First-principles data

- CuCNSe [P63mc, hexagonal]: r2SCAN meta-GGA computed band gap E_g 2.17 eV
- AgGa2S3Br [Cm, monoclinic]: DFT (PBEsol) computed band gap E_g 1.21 eV
- cassiterite (stannic oxide): MS2 computed band gap E_g 1.54 eV; vs measured: band gap = 3.7 eV (rutile, 0 K)
- ZrTiSe4 [P2/m]: r²SCAN+D3(BJ) (remark: doubtful: the gap is so narrow that the bands may be crossed or inverted) computed band gap E_g 0.04 eV
- manganese diboride [P6/mmm, hexagonal]: HSE06 hybrid DFT (remark: not the ground state) computed band gap E_g 0.00 eV; vs measured: band gap = 0 eV (a metal, no gap)
- 1T-platinum diselenide [P-3m1, trigonal]: optB88-vdW computed band gap E_g 0.00 eV; vs measured: PtSe2 (1T, P-3m1): band gap = 0.62 eV (film, bilayer, scanning tunneling spectroscopy)
- AgInSTe [R3m, rhombohedral]: DFT (PBEsol) computed band gap E_g 0.00 eV
- Mo2Ag2CuAl3 [P4mm]: OFR2 computed band gap E_g 0.00 eV
- Mg2CoRhGa3 [P2/m], 2 + 2 superlattice: r2SCAN meta-GGA computed band gap E_g 0.00 eV
- ordered Ba0.5Ca0.5Se0.25S0.25Te0.5 [P-1, triclinic], SL with (m, n) = (2, 2): HSE06 hybrid DFT computed band gap E_g 2.23 eV
- D019 Ti3Sn [P63/mmc, hexagonal]: DFT-LDA computed band gap E_g 0.00 eV
- CoIr2PdSi2Ge2 [Pm], 1 + 1 superlattice: BLYP computed band gap E_g 0.00 eV
- lead monoxide [Pmn21, orthorhombic]: GLLB-SC computed band gap E_g 3.32 eV; vs measured: PbO (phase not stated): band gap = 2.76 eV
- Zn2TaN3 [Cmc21, orthorhombic]: DFT-LDA computed band gap E_g 2.28 eV; vs measured: Zn2TaN3 (alloy, P63mc): band gap = 2.4 eV (film, UV-Vis absorption)
- AgCu2InBi2 [P-4m2, tetragonal]: r²SCAN-L computed band gap E_g 0.00 eV
- epsilon-Ag3Sn: HSE06 hybrid DFT computed band gap E_g 0.00 eV; vs measured: band gap = 0 eV (a metal, no gap)
- Rb2K2ZnCdPbSn [Cm, monoclinic], SL with (m, n) = (1, 1): PBE0 computed band gap E_g 1.04 eV
- PdPtNi2Ge2 [P4mm, tetragonal], SL with (m, n) = (1, 1): HSE06 hybrid DFT computed band gap E_g 0.00 eV
- A15 niobium-germanium: PBEsol+DMFT computed band gap E_g 0.00 eV; vs measured: band gap = 0 eV (a metal, no gap)
- SrZnPF [P4/nmm, tetragonal]: r2SCAN meta-GGA computed band gap E_g 1.18 eV
- NdYGa4Sb2 [P4/mmm], 2 + 2 superlattice: DFT (PBEsol) computed band gap E_g 0.00 eV
- LaPdGa2Ge [Imm2, orthorhombic]: SCAN computed band gap E_g 0.00 eV
- Ba2CPNIBr [Cm], 1 + 1 superlattice: HSE06 hybrid DFT computed band gap E_g 3.51 eV
- ZrVCN [Pmma]: HSE06 hybrid DFT computed band gap E_g 0.00 eV